Calculated properties

1. Sc$_{3}$VCo$_{4}$ [#166], on the lattice of Sc3VRu4: PBEsol electronic DOS in a window of about ±0.2 eV centered on the Fermi energy 0.641 states/eV per atom, spin polarization ratio near the Fermi energy 41.99 %, largest atomic spin magnetic moment 0.821 μ_B
2. Ru6Zn5Sn [Cmmm], on the lattice of Ru6Al5Sn: r2SCAN magnetic moment per atom 0.41 μB per atom
3. Ta$_{8}$GaP$_{3}$ [#89]: SevenNet-l3i5 (machine-learned potential) G$_{VRH}$ 71.06 GPa, Young's modulus (Voigt–Reuss–Hill average) 191.1 GPa, C11 294.6 GPa, C12 158.9 GPa, C13 172.1 GPa, C33 253.4 GPa
4. FeIr$_{8}$ [#139], +1% biaxial strain in the (001) plane: HSE06 magnetic moment per atom 0.18 μB per atom
5. ordered CsPt$_{2}$Se$_{0.5}$S$_{2.5}$ [#8]: HSE06 average Cs-site bond length (6 nearest neighbors) 3.672 Å
6. MoPt$_{2}$S$_{6}$ [#12]: rev-vdW-DF2 magnetic moment per atom 0.19 μB per atom
7. bcc elemental antimony, at 4 GPa: LDA (VWN) calculated E$_{gap}$ 0.00 eV [observed: Sb (amorphous) at ambient pressure: band gap 0.1 eV]
8. PtCu [#221]: PBEsol electronic DOS in a window of about ±0.2 eV centered on the Fermi energy 1.250 states/eV per atom, average band velocity magnitude at E$_{F}$ 2.919 10⁵ m/s
9. ordered Cd$_{0.25}$Mg$_{0.5}$Zn$_{0.25}$Te [#25]: GLLB-SC calculated E$_{gap}$ 2.59 eV
10. SeO$_{4}$ [#15]: LDA (remark: not the ground state; doubtful: it relaxed to a cell whose proportions differ from the given one's by over 8%) largest atomic spin magnetic moment 0.607 μ_B
11. HfZr$_{2}$CrN$_{4}$ [#5]: MACE-MPA-0 (machine-learned potential) lowest Γ-point phonon frequency excluding acoustic modes (imaginary reported as negative) 86.29 cm⁻¹
12. VRh [#51]: PBEsol+SOC electronic DOS in a window of about ±0.2 eV centered on the Fermi energy 1.401 states/eV per atom
13. Ge5STe4 [Imm2]: MACE-MPA-0 (machine-learned potential) (remark: without LO-TO splitting) highest phonon wavenumber at q = 0 (without LO–TO splitting) 206 cm⁻¹
14. ZrTaSiGe [Pmmm]: LDA electronic DOS in a window of about ±0.2 eV centered on the Fermi energy 0.509 states/eV per atom, average band velocity magnitude at E$_{F}$ 5.801 10⁵ m/s
15. Li$_{2}$ZnSnS$_{4}$ [#7]: MACE-MPA-0 (machine-learned potential) atomic volume 22.0 A^3/atom
16. Ta$_{2}$TiSiC$_{4}$ [#156]: PBEsol C33 231.1 GPa, C44 58.21 GPa, VRH Poisson's ratio 0.361, v$_{L}$ (polycrystal) 5.951 km/s, polycrystalline transverse sound velocity 2.772 km/s, Debye temperature derived from elastic moduli 398.4 K
17. Mg$_{3}$Pb$_{3}$Se$_{5}$Te [#156], on the lattice of Mg3Hg3Se5Te: AM05 calculated minimum direct band gap 0.943 eV
18. Mg$_{2}$RuH$_{6}$ [#225], -2% uniaxial strain along [111]: r2SCAN calculated E$_{gap}$ 3.50 eV
19. UFeSn [P-62m]: PET-OMat-S (machine-learned potential) C44 74.35 GPa, VRH Poisson's ratio 0.333, v$_{L}$ (polycrystal) 3.894 km/s, polycrystalline transverse sound velocity 1.949 km/s, Debye temperature derived from elastic moduli 243.1 K
20. CaGaSn [#194]: PBEsol (remark: doubtful) electronic DOS in a window of about ±0.4 eV centered on the Fermi energy 0.183 states/eV per atom
21. PtAgF6 [R-3], started as R-3: OFR2 electronic DOS in a window of about ±0.4 eV centered on the Fermi energy 0.720 states/eV per atom
22. Mn$_{3}$Mg$_{3}$Se$_{2}$Te$_{4}$ [#8]: SevenNet-l3i5 (machine-learned potential) B$_{0}$ 38 GPa
23. SrTe$_{3}$ [#113], at 1 GPa: WC calculated minimum direct band gap 0.916 eV
24. scheelite-type SrMoO4 [I41/a], at 8 GPa: MACE-MPA-0 (machine-learned potential) atomic volume 14.0 A^3/atom [observed: SrMoO4 (I41/a) at ambient pressure: volume 14.64 Å³/atom (298 K, diffraction)]
25. dibismuth tritelluride (Bi$_{2}$Te$_{3}$) [#164], -2% biaxial strain in the (0001) plane: GLLB-SC hole effective mass m$_{h}$* harmonically averaged over directions 0.532 m_e [observed: unstrained Bi2Te3 (R-3m): hole mass 0.2 m_e (300 K)]
26. Nb$_{4}$ZrC$_{4}$ [#87]: r2SCAN calculated E$_{gap}$ 0.00 eV
27. ruthenium tetraoxide (RuO$_{4}$) [#15], -1% biaxial strain in the (001) plane: r2SCAN+D3(BJ) (remark: doubtful) hole effective mass m$_{h}$* harmonically averaged over directions 4.417 m_e
28. AgGaSO [#1], P1 order with 55% unlike pairs: TASK (remark: doubtful: a label or description may not fit the structure that was computed) energy at which optical absorption first reaches 10 per micrometre 3.735 eV, reflectivity R(λ = 589 nm) 15.34 %, refractive index at a wavelength of 589 nm 2.287, extinction coefficient at 589 nm 0.001, refractive index at a wavelength of 193 nm 2.313, extinction coefficient at 193 nm 0.981
29. Nb$_{5}$MnRh$_{4}$ [#123]: r2SCAN+rVV10 ΔH$_{f}$ -0.33 eV per atom
30. CuAuAl$_{2}$Se$_{4}$ [#82], at 2 GPa: HSE06 atomic volume 22.4 A^3/atom
31. SrPbV$_{2}$O$_{8}$ [#147]: PET-MAD-S 1.6+D3(BJ) (machine-learned potential) (remark: without LO-TO splitting) highest phonon wavenumber at q = 0 (without LO–TO splitting) 982 cm⁻¹
32. NbIr$_{2}$Fe [#63]: PBEsol ΔH$_{f}$ -0.45 eV per atom